{"formula": "CsRhF6", "sg": "R-3", "xc": "SevenNet-0 (machine-learned potential)", "volume [Å³ per atom]": 19}
{"formula": "BaLa", "sg": "P-6m2", "xc": "HSE06 hybrid DFT", "volume [Å³ per atom]": 49}
{"formula": "YAgS2", "sg": "Pmm2, orthorhombic", "xc": "MS0", "volume [Å³ per atom]": 21}
{"formula": "Mg4ScAg3", "sg": "Im-3m, cubic", "xc": "r²SCAN-L", "volume [Å³ per atom]": 20}
{"formula": "BaFe2PAs", "sg": "I4mm, tetragonal", "case": "+0.75% uniaxial strain along [100]", "xc": "r2SCAN meta-GGA", "volume [Å³ per atom]": 19}
{"formula": "V8Pd", "sg": "I4/mmm, tetragonal", "xc": "MACE-MPA-0 (machine-learned potential)", "volume [Å³ per atom]": 13}
{"formula": "cubic Si3N4", "xc": "r2SCAN meta-GGA", "volume [Å³ per atom]": 8, "experiment": "Si3N4 (P63/m): volume = 10.40 Å³/atom (295 K, diffraction)"}
{"formula": "Cd4MgTe5", "sg": "R3m, rhombohedral", "xc": "DFT (PBEsol)", "volume [Å³ per atom]": 34}
{"formula": "TiVRu2Si4", "sg": "P4/mmm, tetragonal", "xc": "HSE06 hybrid DFT", "volume [Å³ per atom]": 13}
{"formula": "ZrZn7", "sg": "Fm-3m", "xc": "HSEsol", "volume [Å³ per atom]": 16}
{"formula": "TiNbV2N4", "sg": "P3m1, trigonal", "xc": "DFT (PBEsol)", "volume [Å³ per atom]": 11}
{"formula": "GaAl6N3As4", "sg": "R3m", "xc": "r2SCAN meta-GGA", "volume [Å³ per atom]": 17}
{"formula": "Ir2CoNi", "sg": "C2/m", "case": "+1.5% uniaxial strain along [100]", "xc": "HSE06 hybrid DFT", "volume [Å³ per atom]": 13}
{"formula": "LaAgGaIn", "sg": "F-43m, cubic", "xc": "r2SCAN meta-GGA", "volume [Å³ per atom]": 23}
{"formula": "ScAlN2", "sg": "Pmc2_1, orthorhombic", "xc": "DFT-LDA", "volume [Å³ per atom]": 11}
{"formula": "B2 RhAl", "sg": "Pm-3m, cubic", "xc": "optB88-vdW", "volume [Å³ per atom]": 14}
{"formula": "In3BAsSb3", "sg": "R3m, rhombohedral", "xc": "AM05", "volume [Å³ per atom]": 29}
{"formula": "TiRuAl2", "sg": "P-6m2, hexagonal", "xc": "DFT (PBEsol)", "volume [Å³ per atom]": 15}
{"formula": "SnGe2", "sg": "P-3m1, trigonal", "case": "+1% biaxial strain in the (0001) plane", "xc": "DFT (PBEsol)", "volume [Å³ per atom]": 27}
{"formula": "stannite-type Cu2CdSnSe4", "case": "+4.5% uniaxial strain along [001]", "xc": "SOGGA", "volume [Å³ per atom]": 24, "experiment": "unstrained Cu2CdSnSe4 (I-42m): volume = 24.26 Å³/atom (diffraction)"}
{"formula": "BaMnN3", "sg": "Cmcm, orthorhombic", "xc": "SevenNet-l3i5 (machine-learned potential)", "volume [Å³ per atom]": 16}
{"formula": "theta-Al2O3", "xc": "DFT (PBEsol)", "volume [Å³ per atom]": 9, "experiment": "volume = 9.37 Å³/atom (diffraction)"}
{"formula": "alpha-CdSO4", "case": "at 4 GPa", "xc": "DFT (PBEsol)", "volume [Å³ per atom]": 12, "experiment": "CdSO4 (Pmn21) at ambient pressure: volume = 12.12 Å³/atom (diffraction)"}
{"formula": "Ga4BiAs3", "sg": "P-43m, cubic", "xc": "LC-ωPBE", "volume [Å³ per atom]": 23}
{"formula": "SrAlGaS4", "sg": "I222, orthorhombic", "xc": "r2SCAN meta-GGA", "volume [Å³ per atom]": 24}
{"formula": "fcc Ir", "sg": "Fm-3m", "case": "+0.8% uniaxial strain along [110]", "xc": "DFT (PBEsol)", "volume [Å³ per atom]": 14, "experiment": "unstrained Ir (Fm-3m): volume = 14.15 Å³/atom (diffraction)"}
{"formula": "Li2TaBiO6", "sg": "R3, rhombohedral", "case": "+1% biaxial strain in the (0001) plane", "xc": "r2SCAN meta-GGA", "volume [Å³ per atom]": 11}
{"formula": "Zr2Se3Te", "sg": "P3m1, trigonal", "xc": "r²SCAN+rVV10", "volume [Å³ per atom]": 27}
{"formula": "AgZr4InC2", "sg": "P-6m2, hexagonal", "xc": "r2SCAN meta-GGA", "volume [Å³ per atom]": 18}
{"formula": "NiAs-type SnCu", "sg": "P6_3/mmc, hexagonal", "case": "+2.4% biaxial strain in the (10-10) plane", "xc": "HSE06 hybrid DFT", "volume [Å³ per atom]": 19, "experiment": "unstrained SnCu (P63/mmc): volume = 19.33 Å³/atom (diffraction)"}
{"formula": "ZnTe", "sg": "R3m, rhombohedral", "xc": "DFT (PBEsol)", "volume [Å³ per atom]": 28, "experiment": "ZnTe (F-43m): volume = 28.22 Å³/atom (diffraction)"}
{"formula": "CuAl", "sg": "P2/m, monoclinic", "xc": "HSEsol", "volume [Å³ per atom]": 13, "experiment": "CuAl (C2/m): volume = 14.03 Å³/atom (diffraction)"}